Calculated properties

When bismuth antimonide (R3m) is calculated with DFT (PBEsol), the unit-cell edge length a is 4.428 Å, the c lattice constant is 11.36 Å, the ρ_calc is 8.544 g/cm^3 and the mean nearest-neighbor separation is 2.999 Å. Measurements on BiSb (R-3m) find a density of 8.392 g/cm³ (284.15 K, specific gravity of Bi-Sb alloy).

We ran DFT (PBEsol) on Ti2Mo2CN3 (Imm2) and found that its unit-cell edge length a is 2.867 Å, its cell length b is 11.02 Å, its c lattice constant is 4.967 Å, its ρ_calc is 7.229 g/cm^3, its mean nearest-neighbor separation is 2.121 Å and its shortest N–neighbor distance in the first coordination shell is 2.106 Å.

When PtSSe (C2/m) ((010) plane strained biaxially by +3%) is calculated with PBE+D3(BJ), the unit-cell edge length a is 11.88 Å, the cell length b is 3.616 Å, the c lattice constant is 6.535 Å, the ρ_calc is 8.612 g/cm^3, the mean nearest-neighbor separation is 2.447 Å and the shortest S–neighbor distance in the first coordination shell is 2.409 Å.

When GdCo4P12 (Im-3) is calculated with PBE+U, the unit-cell edge length a is 7.802 Å.

We ran PBE+D3(BJ) on PbSiCl6 (C2) (-2.4% uniaxial deformation along [100]) and found that its unit-cell edge length a is 6.524 Å, its cell length b is 12.15 Å, its c lattice constant is 6.084 Å, its ρ_calc is 3.343 g/cm^3, its mean nearest-neighbor separation is 2.311 Å and its shortest Cl–neighbor distance in the first coordination shell is 2.209 Å.

We ran DFT (r2SCAN) on TiNb2TaC4 (P2/m) (+2.4% uniaxial deformation along [010]) and found that its unit-cell edge length a is 5.410 Å, its cell length b is 3.215 Å, its c lattice constant is 5.421 Å, its ρ_calc is 8.653 g/cm^3, its mean nearest-neighbor separation is 2.205 Å and its shortest Ti–neighbor distance in the first coordination shell is 2.190 Å.

We ran DFT (PBEsol) on beta-potassium bismuth sulfide (ordered, space group P2/m, 50% unlike pairs) and found that its unit-cell edge length a is 4.363 Å, its c lattice constant is 20.26 Å, its ρ_calc is 4.878 g/cm^3 and its mean nearest-neighbor separation is 2.916 Å. Experimentally, KBiS2 (R-3m) has a = 4.13, c = 22.095 Å (293 K, synchrotron powder diffraction).

When Hf4TiCN4 (R3m) is calculated with DFT (PBE), the unit-cell edge length a is 3.192 Å, the c lattice constant is 38.92 Å, the ρ_calc is 12.04 g/cm^3, the mean nearest-neighbor separation is 2.235 Å, the shortest Hf–neighbor distance in the first coordination shell is 2.216 Å and the maximum distance from Hf to its first-shell neighbors is 2.318 Å.

We ran DFT (PBE) on ordered Ta0.5Nb0.5As0.5P0.5 (Imm2) and found that its unit-cell edge length a is 3.391 Å, its cell length b is 3.415 Å, its c lattice constant is 11.61 Å, its ρ_calc is 9.381 g/cm^3, its mean nearest-neighbor separation is 2.564 Å and its shortest As–neighbor distance in the first coordination shell is 2.615 Å.

We ran DFT (PBEsol) on Co2NF (R3m) and found that its unit-cell edge length a is 2.967 Å, its c lattice constant is 16.95 Å, its ρ_calc is 5.817 g/cm^3 and its mean nearest-neighbor separation is 1.847 Å.

We ran DFT (PBEsol) on CSi5 (I-4m2) and found that its unit-cell edge length a is 3.569 Å, its c lattice constant is 15.41 Å, its ρ_calc is 2.579 g/cm^3, its mean nearest-neighbor separation is 2.160 Å, its shortest Si–neighbor distance in the first coordination shell is 2.035 Å and its maximum distance from Si to its first-shell neighbors is 2.297 Å.

When TaMo5N6 (C2/m) (P = 2 GPa) is calculated with DFT (PBEsol), the unit-cell edge length a is 12.36 Å, the cell length b is 2.839 Å, the c lattice constant is 7.507 Å, the ρ_calc is 10.42 g/cm^3, the mean nearest-neighbor separation is 2.152 Å and the shortest Ta–neighbor distance in the first coordination shell is 2.162 Å.

When hexagonal perovskite cesium magnesium chloride is calculated with DFT (PBE), the unit-cell edge length a is 7.447 Å, the c lattice constant is 6.259 Å, the ρ_calc is 2.912 g/cm^3, the mean nearest-neighbor separation is 2.760 Å, the shortest Cl–neighbor distance in the first coordination shell is 2.518 Å and the maximum distance from Cl to its first-shell neighbors is 2.518 Å. As measured, it has a = 7.269, c = 6.187 Å and a density of 3.09 g/cm³ (hexagonal, CsNiCl3 type, single crystal, X-ray density).

When In3Ga2P3As2 (Imm2) is calculated with DFT (PBEsol), the unit-cell edge length a is 4.078 Å, the cell length b is 4.089 Å, the c lattice constant is 29.05 Å, the ρ_calc is 4.981 g/cm^3, the mean nearest-neighbor separation is 2.475 Å and the shortest In–neighbor distance in the first coordination shell is 2.536 Å.

We ran PBE+D3(BJ) on ordered W0.5Mo0.5S1.75Se0.25 (P3m1) ((0001) plane strained biaxially by -1%) and found that its unit-cell edge length a is 3.135 Å, its c lattice constant is 24.44 Å, its ρ_calc is 6.889 g/cm^3, its mean nearest-neighbor separation is 2.408 Å, its shortest Se–neighbor distance in the first coordination shell is 2.520 Å and its maximum distance from Se to its first-shell neighbors is 2.520 Å.

When CuSbOSe (R3m) (P = 8 GPa) is calculated with DFT (PBEsol), the unit-cell edge length a is 3.865 Å, the c lattice constant is 15.36 Å, the ρ_calc is 7.027 g/cm^3, the mean nearest-neighbor separation is 2.217 Å, the shortest Sb–neighbor distance in the first coordination shell is 2.236 Å and the maximum distance from Sb to its first-shell neighbors is 2.236 Å.

When 1T-PtSe2 (P-3m1) (+1.5% biaxial strain in the (0001) plane) is calculated with PBE+D3(BJ), the unit-cell edge length a is 3.830 Å, the c lattice constant is 4.708 Å, the ρ_calc is 9.801 g/cm^3, the mean nearest-neighbor separation is 2.540 Å, the shortest Se–neighbor distance in the first coordination shell is 2.540 Å and the maximum distance from Se to its first-shell neighbors is 2.540 Å. In the lab, unstrained PtSe2 (P-3m1) shows a density of 9.53 g/cm³. In the lab, unstrained PtSe2 (trigonal, C6, P-3m1) shows a = 3.724, c = 5.062 Å.

When ordered ZnSn0.5Ge0.5O3 (R3) (+1.5% uniaxial deformation along [0001]) is calculated with DFT (PBEsol), the unit-cell edge length a is 5.142 Å, the c lattice constant is 13.79 Å, the ρ_calc is 6.598 g/cm^3, the mean nearest-neighbor separation is 1.947 Å, the shortest Ge–neighbor distance in the first coordination shell is 1.898 Å and the maximum distance from Ge to its first-shell neighbors is 1.953 Å.

We ran DFT (PBEsol) on ordered Cd0.5Zn0.5Te (P-4m2) and found that its unit-cell edge length a is 4.425 Å, its c lattice constant is 6.314 Å, its ρ_calc is 5.814 g/cm^3, its mean nearest-neighbor separation is 2.683 Å, its shortest Cd–neighbor distance in the first coordination shell is 2.793 Å and its maximum distance from Cd to its first-shell neighbors is 2.793 Å.

We ran DFT-LDA on Cs2CdSe2O6 (R-3m) ((10-10) plane strained biaxially by +0.75%) and found that its unit-cell edge length a is 5.738 Å, its c lattice constant is 20.31 Å, its ρ_calc is 5.401 g/cm^3, its mean nearest-neighbor separation is 2.014 Å, its shortest Cd–neighbor distance in the first coordination shell is 2.299 Å and its maximum distance from Cd to its first-shell neighbors is 2.314 Å. Measurements on unstrained Cs2CdSe2O6 (R-3m) find a = 5.825, c = 20.801 Å (298 K, diffraction).

When Ta2NbCN2 (Pm) (+2.25% uniaxial deformation along [010]) is calculated with DFT (r2SCAN), the unit-cell edge length a is 5.187 Å, the cell length b is 2.993 Å, the c lattice constant is 5.267 Å, the ρ_calc is 11.54 g/cm^3, the mean nearest-neighbor separation is 2.093 Å and the shortest N–neighbor distance in the first coordination shell is 2.028 Å.

We ran DFT (PBE) on Tb3Al (Pm-3m) and found that its unit-cell edge length a is 4.739 Å, its ρ_calc is 7.860 g/cm^3, its mean nearest-neighbor separation is 3.351 Å, its shortest Al–neighbor distance in the first coordination shell is 3.351 Å and its maximum distance from Al to its first-shell neighbors is 3.351 Å.

When Ti2Nb3CrN6 (P3m1) is calculated with DFT (PBEsol), the unit-cell edge length a is 3.020 Å, the c lattice constant is 14.82 Å, the ρ_calc is 7.242 g/cm^3, the mean nearest-neighbor separation is 2.118 Å, the shortest Cr–neighbor distance in the first coordination shell is 2.057 Å and the maximum distance from Cr to its first-shell neighbors is 2.061 Å.

We ran DFT (PBEsol) on ordered Ba0.5Sr0.5TiO3 (Pmm2) ((100) plane strained biaxially by +1%) and found that its unit-cell edge length a is 3.908 Å, its cell length b is 7.939 Å, its c lattice constant is 4.020 Å, its ρ_calc is 5.548 g/cm^3, its mean nearest-neighbor separation is 2.075 Å and its shortest O–neighbor distance in the first coordination shell is 1.850 Å.